First-principles data

Task: estimate the LDA result for H2P2ZrO6 (P-3m1) (remark: without LO-TO splitting).
Answer: maximum zone-center phonon frequency (no LO-TO splitting) 2436 1/cm

Q: What does MACE-MPA-0+D3(BJ) (machine-learned potential) give for rhombohedral Pb3SnO6 (R-3, no. 148) (remark: without LO-TO splitting)?
A: The maximum zone-center phonon frequency (no LO-TO splitting) is 644 1/cm.

Experiment gives unstrained SnTiO3 (R-3) a highest zone-centre phonon of 706 cm⁻¹ (powder, 300 K, Raman).
Q: What does r²SCAN+rVV10 give for monoclinic SnTiO3 (P21/m, no. 11) (-2.4% biaxial strain in the (010) plane) (remark: without LO-TO splitting)?
A: The maximum zone-center phonon frequency (no LO-TO splitting) is 795 1/cm.

Q: What does PET-OMAD-S (machine-learned potential) give for RhPt2 (P-3m1) (remark: without LO-TO splitting)?
A: The maximum zone-center phonon frequency (no LO-TO splitting) is 201 1/cm.

Task: estimate the PBEsol result for monoclinic GaAl3N3As (Pm, no. 6) (remark: without LO-TO splitting).
Answer: maximum zone-center phonon frequency (no LO-TO splitting) 707 1/cm

Task: estimate the PET-MAD-S 1.6 (machine-learned potential) result for hexagonal Ba2Zn2SiGe (P-6m2, no. 187) (remark: without LO-TO splitting).
Answer: maximum zone-center phonon frequency (no LO-TO splitting) 245 1/cm

Q: What does r2SCAN give for tetragonal BaAuIn3 (I4mm, no. 107) (remark: without LO-TO splitting)?
A: The maximum zone-center phonon frequency (no LO-TO splitting) is 145 1/cm.

Task: estimate the r2SCAN result for W2GaC (R3m) (remark: without LO-TO splitting).
Answer: maximum zone-center phonon frequency (no LO-TO splitting) 680 1/cm

Q: What does PET-OMAD-S+D3(BJ) (machine-learned potential) give for wurtz-stannite Ag2CdSiS4 (+0.8% biaxial strain in the (010) plane) (remark: without LO-TO splitting)?
A: The maximum zone-center phonon frequency (no LO-TO splitting) is 528 1/cm.

Task: estimate the r2SCAN result for rhombohedral NaCu4P3 (R-3m, no. 166) (remark: without LO-TO splitting).
Answer: maximum zone-center phonon frequency (no LO-TO splitting) 336 1/cm

Q: What does PET-OMAD-S (machine-learned potential) give for hexagonal Lu4C2SSe (P-6m2, no. 187) (remark: without LO-TO splitting)?
A: The maximum zone-center phonon frequency (no LO-TO splitting) is 498 1/cm.

Q: What does PET-MAD-S 1.6 (machine-learned potential) give for monoclinic Au4SnSiBi4 (Pm, no. 6) (+1.5% biaxial strain in the (001) plane, other dimensions held) (remark: without LO-TO splitting)?
A: The maximum zone-center phonon frequency (no LO-TO splitting) is 316 1/cm.

Q: What does r2SCAN give for trigonal InGaN2 (P3m1, no. 156) (-3% uniaxial strain along [0001], other dimensions held) (remark: without LO-TO splitting)?
A: The maximum zone-center phonon frequency (no LO-TO splitting) is 691 1/cm.

Q: What does SevenNet-0 (machine-learned potential) give for rhombohedral CsZn2BO3Cl2 (R32, no. 155) (-1.5% biaxial strain in the (0001) plane, other dimensions held) (remark: without LO-TO splitting)?
A: The maximum zone-center phonon frequency (no LO-TO splitting) is 1236 1/cm.

Task: estimate the MACE-MPA-0 (machine-learned potential) result for orthorhombic PdSn2 (Pnnm, no. 58) (remark: without LO-TO splitting).
Answer: maximum zone-center phonon frequency (no LO-TO splitting) 181 1/cm

In the lab, unstrained GaN (F-43m) shows a highest zone-centre phonon of 552 cm⁻¹.
Q: What does PBEsol give for zinc-blende GaN (F-43m) (+2.4% biaxial strain in the (110) plane) (remark: without LO-TO splitting)?
A: The maximum zone-center phonon frequency (no LO-TO splitting) is 517 1/cm.

Q: What does r2SCAN give for RbCdSbBr3Cl3 (P1) (+0.8% uniaxial strain along [100]) (remark: without LO-TO splitting)?
A: The maximum zone-center phonon frequency (no LO-TO splitting) is 227 1/cm.

Task: estimate the PBEsol result for cubic NaSrIrH6 (F-43m, no. 216) (remark: without LO-TO splitting).
Answer: maximum zone-center phonon frequency (no LO-TO splitting) 2028 1/cm

Task: estimate the r2SCAN result for rhombohedral LiCNS (R3m, no. 160) (remark: without LO-TO splitting).
Answer: maximum zone-center phonon frequency (no LO-TO splitting) 2211 1/cm

Q: What does r2SCAN give for delafossite YCuO2 (R-3m) (-1% uniaxial strain along [11-20]) (remark: without LO-TO splitting)?
A: The maximum zone-center phonon frequency (no LO-TO splitting) is 680 1/cm.

Task: estimate the r2SCAN result for cubic Au2Al (Fm-3m, no. 225) (remark: without LO-TO splitting).
Answer: maximum zone-center phonon frequency (no LO-TO splitting) 272 1/cm

Task: estimate the LC-ωPBE result for Cu2MnSiSe4 (I-42m) (on the lattice of Cu2CdSiSe4) (remark: without LO-TO splitting).
Answer: maximum zone-center phonon frequency (no LO-TO splitting) 447 1/cm

Task: estimate the GAM result for γ-TiCu (+2.4% biaxial strain in the (100) plane, other dimensions held) (remark: without LO-TO splitting).
Answer: maximum zone-center phonon frequency (no LO-TO splitting) 294 1/cm

Task: estimate the GFN1-xTB (tight binding) result for Al5P4Sb (I-4) (remark: without LO-TO splitting).
Answer: maximum zone-center phonon frequency (no LO-TO splitting) 414 1/cm

Q: What does rVV10 give for monoclinic Gd2In2Se5S (Cm, no. 8) (remark: without LO-TO splitting)?
A: The maximum zone-center phonon frequency (no LO-TO splitting) is 257 1/cm.

Task: estimate the HSE06 result for rock-salt zirconium nitride (Fm-3m, no. 225) (+4.5% shear strain between [001] and [110]) (remark: without LO-TO splitting).
Answer: maximum zone-center phonon frequency (no LO-TO splitting) 512 1/cm

Task: estimate the LDA result for rhombohedral CuSnS3 (R-3, no. 148) (remark: doubtful: it relaxed to a cell whose proportions differ from the given one's by over 8%; without LO-TO splitting).
Answer: maximum zone-center phonon frequency (no LO-TO splitting) 340 1/cm

Q: What does PBEsol give for cubic ZrCoBi (F-43m, no. 216) (-2% uniaxial strain along [110]) (remark: without LO-TO splitting)?
A: The maximum zone-center phonon frequency (no LO-TO splitting) is 232 1/cm.

Task: estimate the PET-OMat-S (machine-learned potential) result for tetragonal RuWCN (I41md, no. 109) (remark: without LO-TO splitting).
Answer: maximum zone-center phonon frequency (no LO-TO splitting) 628 1/cm

Q: What does PBEsol give for hexagonal MgZn2O3 (P63mc, no. 186) (remark: without LO-TO splitting)?
A: The maximum zone-center phonon frequency (no LO-TO splitting) is 619 1/cm.

Task: estimate the PBEsol result for orthorhombic Si2Se3S (Fmm2, no. 42) (remark: without LO-TO splitting).
Answer: maximum zone-center phonon frequency (no LO-TO splitting) 270 1/cm

Q: What does PBEsol give for Ge4SnSSe4 (R3m) (+0.75% uniaxial strain along [1-100]) (remark: without LO-TO splitting)?
A: The maximum zone-center phonon frequency (no LO-TO splitting) is 230 1/cm.